* Zr2HfN3 (I4/mmm): DFT (r2SCAN) average volume per atom 11.9 Å³ per atom
* MgCaC (P4/nmm): r²SCAN+rVV10 average volume per atom 15.5 Å³ per atom
* CsRu2As2 (I4/mmm): DFT (r2SCAN) average volume per atom 24.4 Å³ per atom
* LuCsS2 (R-3m): r²SCAN+rVV10 average volume per atom 27.3 Å³ per atom
* SnTlLi2 (Fm-3m): DFT (r2SCAN) average volume per atom 20.4 Å³ per atom
* TaCsO2F2 (P4/mmm): hybrid DFT (HSE06) average volume per atom 17.2 Å³ per atom
* RuLa2N4 (I4/mmm): DFT (r2SCAN) average volume per atom 13.8 Å³ per atom
* Au3Li (I4/mmm): DFT (PBEsol) average volume per atom 16.0 Å³ per atom; vs experiment: Au3Li (Pm-3m): volume 15.68 Å³/atom (diffraction)
* La4BiO9S3H (Pc): DFT (r2SCAN) average volume per atom 16.5 Å³ per atom
* PdO2 (Pnnm): DFT (r2SCAN) average volume per atom 10.4 Å³ per atom
* Al3GaAu2 (P-4m2): DFT (r2SCAN) average volume per atom 18.1 Å³ per atom
* boron arsenate (P2/c): DFT (r2SCAN) average volume per atom 10.5 Å³ per atom; vs experiment: BAsO4 (P3121): volume 10.25 Å³/atom (diffraction)
* NbHfP (Pnma): DFT (r2SCAN) average volume per atom 16.7 Å³ per atom
* GaBiO4 (Cmmm): DFT (r2SCAN) average volume per atom 11.8 Å³ per atom
* half-Heusler SnPtTi (F-43m): DFT (r2SCAN) average volume per atom 19.8 Å³ per atom; vs experiment: volume 19.48 Å³/atom (diffraction)
* SrGe2Se3 (Cm): r²SCAN+rVV10 average volume per atom 25.7 Å³ per atom